## In2Ga (space group I4/mcm)
isotropic Eliashberg theory in r2SCAN results
r2SCAN-based isotropic Migdal–Eliashberg critical temperature corrected for spin-orbit interaction where applicable: 5.9 K

## SrCaSn (space group Pnma)
DFT (r2SCAN) results
E_f: -0.81 eV atom⁻¹

## Ca3GeN (space group Pm-3m)
DFT (r2SCAN) results
atomic volume: 22.1 Å^3/atom
experimental value: volume = 21.53 Å³/atom (diffraction)

## Sc4Pt3Al16 (space group P4/mmm)
DFT (r2SCAN) results
atomic volume: 17.3 Å^3/atom

## AlOF (space group Pnma), (101) facet
r2SCAN+rVV10 results
VBM depth below vacuum: 9.39 eV

## Hf4TiN4 (space group I4/m)
DFT (r2SCAN) results
current spin polarisation (positive for majority spin): -12 %
minimum directional plasma frequency: 2.80 eV
ω_p (maximum over directions): 3.97 eV
ρλ: 16.6 10⁻¹⁶ Ω m²
best-axis ρλ product: 14.4 10⁻¹⁶ Ω m²
ρλ figure of merit along the least favorable axis: 23.9 10⁻¹⁶ Ω m²

## BaTiN2 (space group P4/nmm)
DD-r2SCANH with spin-orbit coupling results
smallest vertical gap relative to the band gap E_g, both from DD-r2SCANH: 0.18 eV

## Cd2TeSe (space group P-4m2)
HSE06, on the structure from r2SCAN+rVV10, of the electrons alone, at long wavelengths results
Δn (HSE06): 0.003
refractive index n (HSE06): 2.575

## Ag2HgSiS4 (space group I-42m)
DFT (r2SCAN) results
calculated minimum vertical gap between the valence and conduction bands: 0.92 eV

## AgZnInSe3 (space group Cm)
r2SCAN+rVV10 results
shear elastic modulus: 17 GPa
E-modulus: 46 GPa

## CsPd2O3 (space group R-3m), start: r²SCAN
GW (G₀W₀@r2SCAN) results
calculated bandgap energy: 1.84 eV

## AgCuGa2O4 (space group P-6m2), (20-21) facet
DFT (r2SCAN) results
remark: may be polar
specific surface energy: 1.07 J/m²

## ordered Mg0.8Zn0.2O (space group C2/m)
Boltzmann equation in r2SCAN results
proportion of κ_L due to wave-like phonon tunnelling at room temperature (Boltzmann equation, r2SCAN): 4.58 %
lattice thermal conductivity anisotropy ratio κ_max/κ_min at room temperature (BTE, r2SCAN): 1.86
smallest eigenvalue of the κ_L tensor at room temperature (r2SCAN-BTE): 11.38 W/mK
mean ratio of phonon line width to phonon frequency at room temperature (DFT-BTE, r2SCAN): 1.41 %
avg. lattice thermal conductivity (LTC) at room temperature with the r2SCAN meta-GGA: 16.25 W/mK

## TiAlGe (space group Cmcm), (131) surface
DFT (r2SCAN) results
specific surface energy: 1.38 J/m²

## Hf6ON2 (space group P-31m), (2-1-12) facet
DFT (r2SCAN) results
specific surface energy: 2.37 J/m²

## Sc3ZrN4 (space group Cmmm)
DFT (r2SCAN) results
atomic volume: 11.5 Å^3/atom

## ScHf2Sb (space group I-4)
Meep, on r2SCAN results
365 nm extinction ratio as a wire-grid polarizer: 25.2 dB
TM transmittance of the wire-grid polarizer at 365 nm: 65 %

## bixbyite Sc2O3
DFT (r2SCAN) results
atomic volume: 11.9 Å^3/atom
experimental value: volume = 11.80 Å³/atom (diffraction)

## In2AlN3 (space group Cmc21)
Boltzmann equation in r2SCAN+rVV10 results
lattice thermal conductivity anisotropy ratio κ_max/κ_min at room temperature (BTE, r2SCAN): 1.19
smallest eigenvalue of the κ_L tensor at room temperature (r2SCAN-BTE): 45.12 W/mK
r2SCAN+vdW average phonon linewidth-to-frequency ratio at room temperature: 0.4 %
mean κ_lat at room temperature obtained by solving the phonon Boltzmann equation with r2SCAN force constants: 49.97 W/mK

## α-AgGaO2 (space group R-3m)
hybrid DFT (HSE06) results
remark: or more
minimum vertical separation between the two lowest conduction bands near the CBM (HSE06): 3 eV

## LiNbO3-type ZnTiO3 (space group R3c)
DFT (r2SCAN) results
shear elastic modulus: 79 GPa
E-modulus: 208 GPa

## delafossite CuAlO2 (space group R-3m)
DFT (r2SCAN) results
shear elastic modulus: 89 GPa
E-modulus: 230 GPa

## La2GeCl2 (space group P-3m1)
derived from AMSET without the carriers' screening of phonons (r2SCAN's bands fitted to HSE06's, with spin-orbit coupling), and from the phonons' Boltzmann equation (r2SCAN+rVV10) results
peak p-type ZT at 900 K with the lattice thermal conductivity scaled from 300 K: 0.83

## Chevrel-phase YMo6S8 (space group R-3)
r2SCAN, from the Fermi surface results
directionally averaged Drude plasma energy: 1.48 eV